Simulation summary

[MACE-MPA-0 (machine-learned potential)] ZrSi₂O₆ in C2/c: bulk modulus B_0 = 89 GPa
[MACE-MPA-0 (machine-learned potential)] Zr₄CoAg in I422: bulk modulus B_0 = 113 GPa
[DFT-HSE06] Sc₅GaN₆ in P4/mmm: theoretical smallest valence-to-conduction band gap at the same k-point = 1.070 eV
[r2SCAN+D3(BJ)] Cu₂AuIn in F4̄3m, 12 GPa: atomic volume = 14.3 Å³ per atom
[rev-vdW-DF2] h-BN in P63/mmc, at 4.5 GPa: ΔV/V = -8.432 %
[SevenNet-l3i5+D3(BJ) (machine-learned potential)] AgH4YO4 in P2/m: formation enthalpy = -1.48 eV per atom
[DFT-PBEsol] Ta₂NbN₃ in P6̄, -2% (101̄0) biaxial strain: cell length c = 2.837 angstrom, crystallographic density D_x = 12.56 g cm⁻³, average nearest-neighbor distance ⟨d_NN⟩ = 2.057 angstrom, d_min(Nb–first shell) = 2.131 angstrom, longest Nb–neighbour distance in the first coordination sphere = 2.150 angstrom, strain along the (101̄0) plane normal = 1.509 %
[DFT-PBE] LaYO₃ in P3m1: atomic volume = 15.2 Å³ per atom
[DFT-PBEsol] GeSn₃O₈ in Cmmm: crystallographic density D_x = 6.708 g cm⁻³, average nearest-neighbor distance ⟨d_NN⟩ = 1.974 angstrom, cell length a = 6.614 angstrom, unit cell dimension b = 6.640 angstrom, cell length c = 6.277 angstrom, avg. NN distance at the Sn site (6 neighbors) = 2.064 angstrom
[revPBE] NiCuIn in P3m1, 5 GPa: density of electronic states g(E) within roughly 0.4 eV on either side of the Fermi level = 0.488 states/eV per atom
[MACE-MPA-0 (machine-learned potential)] SnAsGe₂ in Pmm2: atomic volume = 21.7 Å³ per atom
[vdW-DF-C09] cubic perovskite NaNbO₃: atomic volume = 12.4 Å³ per atom [measured: volume 12.24 Å³/atom (diffraction)]